When half-Heusler ScNiSb (space group F-43m) (+2.25% biaxial strain in the (001) plane, other dimensions held) is calculated with GW (G0W0@PBE), the calculated band gap is 0.54 eV. As measured, unstrained ScNiSb (F-43m) has a band gap of 0.38 eV (Arrhenius fit of resistivity). When rhombohedral NaPCO (space group R3m, rhombohedral) is calculated with DFT (PBEsol) (remark: doubtful: the cell is unstable against strain in DFT), the single-crystal elastic constant C11 is 10.46 GPa, the single-crystal elastic constant C12 is 5.05 GPa, the single-crystal elastic constant C13 is 11.41 GPa, the single-crystal elastic constant C33 is 41.24 GPa and the single-crystal elastic constant C44 is -19.44 GPa. When trigonal PtAg$_2$ (space group P$\bar{3}$m1, trigonal) is calculated with DFT (PBEsol), the ρ is 14.33 g/cm3, the mean nearest-neighbor separation is 2.794 angstrom, the a-axis lattice constant is 2.794 angstrom, the cell parameter along the c axis is 7.040 angstrom and the mean distance d$_{avg}$ of the 12 nearest atoms from the Ag site is 2.822 angstrom. When trigonal Zr$_2$VCN$_2$ (space group P$\bar{3}$m1, trigonal) is calculated with SevenNet-0 (machine-learned potential), the lowest optical phonon frequency at Γ (imaginary shown as negative) is 60.85 1/cm. When rhombohedral Ti$_2$AlB$_6$ (space group R$\bar{3}$m, rhombohedral) is calculated with r2SCAN meta-GGA, the atomic volume is 8.5 Å3/atom. We ran PBEsol+D3(BJ) on AlBPSb (space group P3m1) (at 6 GPa) (remark: doubtful) and found that its electron effective mass is 0.26 m_0. When trigonal V$_2$C (divanadium carbide) (space group P$\bar{3}$m1, trigonal) (on the lattice of Ta2C) is calculated with r2SCAN meta-GGA, the bulk resistivity × MFP, basal plane is 22.34 10⁻¹⁶ Ω m² and the ρλ along the c-axis is 25.97 10⁻¹⁶ Ω m². When δ-titanium dihydride (at 6 GPa) is calculated with r2SCAN meta-GGA, the atomic volume is 6.9 Å3/atom. Experiment gives TiH2 (Fm-3m) at ambient pressure a volume of 7.42 Å³/atom (diffraction). When Ni$_3$In$_2$S$_2$ shandite is calculated with DFT (PBE), the near-Fermi-level density of states (DOS, window half-width ≈ 0.2 eV) is 0.493 states/eV per atom. We ran HSE06@PBE on dolomite CaMgC2O6 (space group R-3) (at 3 GPa) and found that its calculated band gap is 7.30 eV. We ran r2SCAN meta-GGA on rhombohedral LaZn (space group R$\bar{3}$m, rhombohedral) and found that its near-Fermi-level density of states (DOS, window half-width ≈ 0.4 eV) is 0.935 states/eV per atom. When NaI (space group Fm-3m) is calculated with DFT (PBEsol) (remark: without LO-TO splitting), the highest phonon wavenumber at q = 0 (without LO–TO splitting) is 121 1/cm. Experimentally, NaI (Fm-3m) has a highest zone-centre phonon of 115 cm⁻¹ (film, far-infrared transmission). We ran PET-OMAD-S (machine-learned potential) on TaAu3 (space group Fm-3m) (remark: doubtful: the cell and its end members may not have kept one structure) and found that its mixing energy relative to Ta and Au in the Im$\bar{3}$m structure is -59.75 meV atom⁻¹. We ran DFT-LDA on zincblende zinc(II) oxide and found that its hole eff. mass (directional harmonic avg.) is 0.355 m_0. Measurements on ZnO (wurtzite, P63mc) find a hole mass of 0.59 m_e (single value). When trigonal GaAl$_2$P$_2$As (space group P3m1, trigonal) (+2% biaxial strain in the (0001) plane) is calculated with GFN1-xTB (tight binding), the strain energy is 7.123 meV atom⁻¹ and the mean in-plane stress σ$_∥$ (positive = tensile) is 2.596 GPa. We ran DFT (PBEsol) on hexagonal close-packed zinc (+1.2% biaxial strain in the (0001) plane) (remark: doubtful: the average over energy may be far from the value at the Fermi level itself, and can even change the other way) and found that its near-Fermi-level density of states (DOS, window half-width ≈ 0.2 eV) is 0.217 states/eV per atom.